Computed values

We ran HISS on LuScAu2O6 (space group P2/m) (+4.5% biaxial strain in the (100) plane, other dimensions held) and found that its calculated energy band gap is 2.22 eV.
When TiTa2N (space group P4/nmm) is calculated with HISS, the calculated energy band gap is 0.00 eV.
When YMo2B6 (space group P6/mmm) (on the lattice of YNb2B6) is calculated with PBEsol+SOC, the calculated energy band gap is 0.00 eV.
We ran DFT-PBEsol on Y5SbP4 (space group Immm) (+4.5% shear strain between [010] and [001]) and found that its calculated energy band gap is 0.00 eV.
When Ga2Al2As3Bi (space group Fmm2) is calculated with DFT-HSE06, the calculated energy band gap is 1.07 eV.
When Sr2HfS4 (space group Pbam) is calculated with AM05, the calculated energy band gap is 1.43 eV.
We ran DFT-HSE06 on Ba3Pb3Sr2Ta4O18 (space group P-6) and found that its calculated energy band gap is 3.59 eV.
When K2HfCl2I4 (space group C2/m) (+2.4% uniaxial strain along [001], other dimensions held) is calculated with GW (G₀W₀@r²SCAN), the calculated energy band gap is 4.41 eV.
When ZnAlAsS (space group R3m) is calculated with CAM-B3LYP, the calculated energy band gap is 4.95 eV.
When cubic BaFeO3 (space group Pm-3m) (+1.2% biaxial strain in the (111) plane) is calculated with DFT-PBEsol, the calculated energy band gap is 0.00 eV.
We ran PBEsol+DMFT on V2TiReS8 (space group Pmm2) and found that its calculated energy band gap is 0.00 eV.
Experimentally, unstrained BAs (zincblende, F-43m) has a band gap of 1.83 eV (single crystal, UV-Vis transmission). When cubic boron monoarsenide (space group F-43m) (-1% uniaxial strain along [001]) is calculated with DSH, the calculated energy band gap is 1.69 eV.
We ran DFT-HSE06 on Hf2TaVC4 (space group Cmmm) (on the lattice of Hf2TaNbC4) and found that its calculated energy band gap is 0.00 eV.
When BaSrW2O8 (space group I-4) is calculated with mTASK, the calculated energy band gap is 5.81 eV.
We ran HSEsol on InGa2AlO6 (space group R-3) and found that its calculated energy band gap is 4.31 eV.
When TaCo2B4 (space group Immm) is calculated with BEEF-vdW, the calculated energy band gap is 0.00 eV.
When KAgSe (space group P4/nmm) (+5.4% shear strain between [001] and [110]) is calculated with DD-r²SCANH, the calculated energy band gap is 1.90 eV.
In the lab, Cu3TaSe4 (P-43m) shows a band gap of 2.36 eV (powder, optical measurement). When copper tantalum selenide (space group P-43m) is calculated with evGW@r²SCAN, the calculated energy band gap is 0.80 eV.
When TaSnSi2CGe3 (space group Cm) is calculated with HISS, the calculated energy band gap is 0.00 eV.
When Li5AgSb2O8 (space group P-4) is calculated with DFT-HSE06, the calculated energy band gap is 2.50 eV.
When MgZnGeO4 (space group Imma) is calculated with DFT-HSE06, the calculated energy band gap is 4.04 eV.
Experiment gives SnO (P4/nmm) a band gap of 0.7 eV. When tin(II) oxide (space group Pmn21) is calculated with DFT-HSE06, the calculated energy band gap is 2.08 eV.
We ran DFT-r2SCAN on Ca2Ir2AlSi (space group P4mm) and found that its calculated energy band gap is 0.00 eV.
We ran DFT-HSE06 on LaNiSi2 (space group R-3m) and found that its calculated energy band gap is 0.00 eV.